Compound  Symmetry  Case  Method  Remark  Result  experimental value
tetragonal Fe<sub>2</sub>Co<sub>3</sub>Ni<sub>3</sub>  P-4m2  +2.25% biaxial strain in the (001) plane  revPBE  -  density of states within about 0.2 eV of the Fermi energy 0.715 states/eV per atom; spin polarisation near the Fermi level -50.40 %; maximum local spin moment 2.735 μ_B  -
monoclinic HgZnSeTe  P2  -1.5% biaxial strain in the (001) plane  HSE06@PBE  -  calculated E<sub>g</sub> 0.65 eV  -
hexagonal AlCu  P-6m2  -  GGA-PBEsol  -  density 5.633 g/cm³; average nearest-neighbour interatomic distance 2.574 Å; lattice parameter a 2.762 Å; c lattice constant 4.040 Å; average Al-site bond length (12 nearest neighbors) 2.668 Å  AlCu (body-centered orthorhombic): density 5.13 g/cm³
Sn5Ge3  Cm  Cm order with 75% unlike pairs  r²SCAN  -  V/N 30.4 A^3/atom  -
orthorhombic In<sub>5</sub>P<sub>2</sub>As<sub>2</sub>Sb  Imm2  -3% biaxial strain in the (001) plane  PET-OMAD-S+D3(BJ) (machine-learned potential)  -  V/N 26.6 A^3/atom  -
orthorhombic LaAlO<sub>3</sub>  Imma  -  optB88-vdW  -  calculated E<sub>g</sub> 3.74 eV  LaAlO3 (amorphous): band gap 5.6 eV
cubic TiNi<sub>5</sub>  F-43m  -  LDA  -  bulk elastic modulus 237 GPa  -
tetragonal TiMnN  I-4m2  -  MACE-MPA-0 (machine-learned potential)  -  Hill-averaged shear modulus G<sub>H</sub> 81.22 GPa; VRH Young's modulus 189.4 GPa; elastic stiffness constant C<sub>11</sub> 279.5 GPa; elastic stiffness constant C<sub>12</sub> 82.79 GPa; elastic stiffness constant C<sub>13</sub> 43.64 GPa; elastic stiffness constant C<sub>33</sub> 90.80 GPa  -
MoVSSe3  P3m1  -  GGA-PBE  -  density of states within about 0.2 eV of the Fermi energy 0.328 states/eV per atom; spin polarisation near the Fermi level -42.00 %; maximum local spin moment 0.677 μ_B  -
alpha-Si<sub>3</sub>N<sub>4</sub>  -  +1% biaxial strain in the (0001) plane  GFN1-xTB (tight binding)  -  calculated E<sub>g</sub> 4.60 eV  unstrained Si3N4 (P31c): optical gap 5.6 eV (powder, diffuse reflectance edge)
orthorhombic LaNiAl<sub>2</sub>  Cmmm  -  GGA-PBEsol  -  maximum distance from Ni to its first-shell neighbors 2.512 Å  -
BiScSeTe2  -  sheet, +1.2% uniaxial strain along a shortest lattice vector  AM05  -  conduction band minimum below the vacuum level 4.67 eV  -
orthorhombic ScAlTa<sub>2</sub>O<sub>8</sub>  Imm2  -  SevenNet-0 (machine-learned potential)  -  Hill-averaged shear modulus G<sub>H</sub> 92.03 GPa; VRH Young's modulus 238.9 GPa  -
orthorhombic SnPN<sub>3</sub>  Amm2  -  LDA  -  lowest zone-center optical phonon frequency (negative if imaginary) -104.8 cm⁻¹  -
Hf3CN2  P6322  +0.8% biaxial strain in the (0001) plane  GGA-PBEsol  -  V/N 11.8 A^3/atom  -
orthorhombic Cu<sub>6</sub>InBi  Pmm2  +3.6% biaxial strain in the (001) plane, other dimensions held  PBE+SOC  -  density of states within about 0.2 eV of the Fermi energy 0.305 states/eV per atom  -
orthorhombic Sr<sub>2</sub>CaWO<sub>6</sub>  Pmmn  -  MACE-MPA-0 (machine-learned potential)  without LO-TO splitting  ω<sub>max</sub>(Γ) 819 cm⁻¹  Sr2CaWO6 (P21/c): highest zone-centre phonon 818 cm⁻¹ (powder, Raman)
KMgSb  P4/nmm  -1.5% biaxial strain in the (110) plane  LDA  without LO-TO splitting  ω<sub>max</sub>(Γ) 276 cm⁻¹  -
cubic Ba<sub>2</sub>SrIrO<sub>6</sub>  Fm-3m  -2% uniaxial strain along [001]  PET-OMat-S (machine-learned potential)  not the ground state  V/N 16.0 A^3/atom  unstrained Ba2SrIrO6 (R-3m): volume 15.63 Å³/atom (298 K, diffraction)
rutile SnO2  P42/mnm  +1.2% biaxial strain in the (110) plane  SevenNet-l3i5 (machine-learned potential)  -  lowest zone-center optical phonon frequency (negative if imaginary) 123.6 cm⁻¹  -
triclinic Bi<sub>3</sub>SbO<sub>7</sub>  P-1  -  GGA-PBE  -  lattice parameter a 6.706 Å; b 7.048 Å; c lattice constant 7.713 Å; density 8.406 g/cm³; average nearest-neighbour interatomic distance 2.094 Å  a = 6.604, b = 7.015, c = 7.605 Å (295 K, synchrotron and neutron powder diffraction, on the paper's own axes)
Ti<sub>2</sub>S<sub>2</sub>SeTe  -  sheet, on the lattice of Zr2S2SeTe  r²SCAN  doubtful  ionization potential (IP) 5.31 eV  -
SrFBr  P4/nmm  on the lattice of SrFCl  r²SCAN  -  electron effective mass 0.47 m_0  -
cubic MgAg<sub>2</sub>  Fd-3m  -  EAM (force field)  -  lowest zone-center optical phonon frequency (negative if imaginary) 25.33 cm⁻¹  -